First-principles data

According to DFT (r2SCAN), InPt2Ti in Fm-3m, #225 (on the lattice of TiNi2In) has a D(E) averaged from about 0.2 eV below to about 0.2 eV above EF of 0.661 states/eV per atom and a mean Fermi velocity ⟨vF⟩ of 4.377 10⁵ m/s. According to HSE12s, Ag2AlNa2 in Immm, #71 (remark: without LO-TO splitting) has a highest phonon wavenumber at q = 0 (without LO–TO splitting) of 283 cm-1. According to PET-OMAD-S (machine-learned potential), B7P4Sb3 in R3m, #160 has a GH of 95.30 GPa, an isotropic Young's modulus in the Voigt–Reuss–Hill (VRH) scheme of 230.6 GPa, an elastic stiffness c11 of 267.2 GPa, an elastic stiffness c12 of 69.82 GPa, an elastic stiffness c13 of 53.40 GPa and an elastic stiffness c33 of 305.3 GPa. At the DFT (r2SCAN) level, AsO10SbTa2 in P-4, #81 shows a formation energy of -2.15 eV per atom. As measured, AlGa2N3 (alloy, P63mc) has a band gap of 4.09 eV (film, photoluminescence peak). At the DD-RSH-CAM level, AlGa2N3 in P3m1, #156 (+1.5% uniaxial strain along [0001]) shows a calculated minimum direct band gap of 3.988 eV. According to DFT (r2SCAN), BrCs3H3K in Pmmm, #47 has a formation energy of -0.67 eV per atom. At the SCAN level, TiCrSn2O8 in Immm shows a largest on-site spin moment of 2.061 μB. According to HSE12s, C2Ge3Si5 in R3m, #160 (at 8 GPa) has a mean atomic volume of 15.4 Å³/atom.